Q: What does LDA give for SbScSe2Te [R3m]?
A: The mean electron mass is 1.31 m_e.

Task: estimate the r2SCAN result for CNNbTa [P3m1].
Answer: volume 11.2 Å³/atom

When unstrained O2Si (rutile (stishovite), P42/mnm) is measured, the highest zone-centre phonon is 967 cm⁻¹ (Raman scattering).
Q: What does non-SCC DFTB (tight binding) give for high quartz (O2Si) (+1% biaxial strain in the (0001) plane) (remark: without LO-TO splitting)?
A: The top optical phonon is 1202 cm-1.

Experimentally, FeHO2 (Pnma) has an ordered moment of 3.8 μB (powder, for Fe, quoted from Bocquet and Kennedy).
Q: What does PBEsol give for ε-FeHO2?
A: The density of states within about 0.2 eV of the Fermi level is 0.459 states/eV per atom, the spin polarisation near the Fermi level is -99.69 % and the largest spin moment on one atom is 0.915 μB.

Task: estimate the SevenNet-l3i5 (machine-learned potential) result for GeO3Zr [Pm-3m].
Answer: volume 14.2 Å³/atom

Q: What does PBEsol give for the barium aluminum niobium oxide Ba3AlNbO7 [I4mm] (remark: doubtful: the gap is so narrow that the bands may be inverted)?
A: The hole mass (harmonic mean over directions) is 1.443 m_e.

Task: estimate the r2SCAN result for Ge2O3Sn [P4/mmm].
Answer: density of states within about 0.4 eV of the Fermi level 0.248 states/eV per atom

Task: estimate the PBEsol result for the hafnium zirconium niobium oxide HfZr2NbO8 [P-4m2] (-3% biaxial strain in the (110) plane).
Answer: strain normal to the (110) plane 1.477 %

Task: estimate the PBE result for AlC2Ta3 MAX phase (-0.75% biaxial strain in the (0001) plane).
Answer: strain normal to the (0001) plane 0.485 %

Task: estimate the PET-OMAD-S (machine-learned potential) result for the Mg-Bi compound Mg3Bi [Pm-3m].
Answer: volume 23.8 Å³/atom

Task: estimate the rev-vdW-DF2 result for AlBN3Sc [P3m1].
Answer: calculated band gap 0.93 eV

Task: estimate the r2SCAN result for delta′-NbN [P63/mmc] (-2% biaxial strain in the (11-20) plane).
Answer: density of states at the Fermi level 0.176 states/eV per atom and mean Fermi velocity 5.139 10⁵ m/s

Q: What does PBE+D3(BJ) give for VSnSe4 [P-3m1] (+1% uniaxial strain along [11-20])?
A: The density of states within about 0.4 eV of the Fermi level is 0.485 states/eV per atom, the spin polarisation near the Fermi level is 70.26 %, the largest spin moment on one atom is 1.340 μB, the energy relative to the unstrained cell is 0.438 meV/atom and the uniaxial stress, positive in tension is 0.671 GPa.

Task: estimate the PBEsol result for the Mn-Fe-Ni compound MnFe2Ni9 [Cmmm] (at 3 GPa).
Answer: lattice constant a 4.925 Å, lattice constant b 14.77 Å, lattice constant c 3.480 Å, density 9.116 g/cm³, mean distance to the nearest neighbour 2.446 Å and shortest distance from Mn to its first shell of neighbours 2.463 Å

Task: estimate the PET-OMat-S (machine-learned potential) result for the indium gallium phosphide In2GaP3 [P3m1] (+1% biaxial strain in the (0001) plane).
Answer: energy relative to the unstrained cell 2.032 meV/atom and mean in-plane stress, positive in tension 1.307 GPa

Measurements on unstrained TiO2 (anatase, I41/amd) find a smallest direct gap of 3.5 eV.
Task: estimate the PBEsol+U result for the titanium oxide TiO2 [P3221] (+1.6% uniaxial strain along [1-100], other dimensions held).
Answer: calculated smallest direct gap 3.833 eV

Q: What does PBEsol give for Sb [Cmmm]?
A: The density of states within about 0.4 eV of the Fermi level is 0.530 states/eV per atom.

Task: estimate the PBE+D3(BJ) result for CO2Ti2 [I-4m2] (-1.2% biaxial strain in the (110) plane).
Answer: energy relative to the unstrained cell 1.278 meV/atom and mean in-plane stress, positive in tension -1.198 GPa

Task: estimate the MACE-MPA-0 (machine-learned potential) result for the silver zinc gallium oxide AgZn2GaO4 [P2/m].
Answer: shear modulus (Hill average) 33.43 GPa and Young's modulus (Hill average) 92.73 GPa

Task: estimate the r2SCAN result for the vanadium tungsten oxide VWO5 [Pmn21] (-1.2% biaxial strain in the (001) plane).
Answer: longest distance from W to its first shell of neighbours 2.100 Å and strain normal to the (001) plane 0.893 %

Q: What does HSE06@PBE give for the hafnium tin sulfide Hf3SnS8 [P-3m1]?
A: The calculated smallest direct gap is 2.548 eV.

Task: estimate the PBE+D3(BJ) result for the lanthanum antimonide La5Sb3 [P63/mcm] (on the lattice of La5Pb3).
Answer: density of states within about 0.4 eV of the Fermi level 0.973 states/eV per atom

Task: estimate the LAK result for ordered Sn0.5Ge0.5Te [P4/mmm] (remark: doubtful: it includes the strain energy of another functional's geometry).
Answer: energy of formation 0.07 eV/atom

Q: What does PBE+D3(BJ) give for AlB5N6 [P-62m] (-4.5% uniaxial strain along [1-100])?
A: The mean electron mass is 0.68 m_e.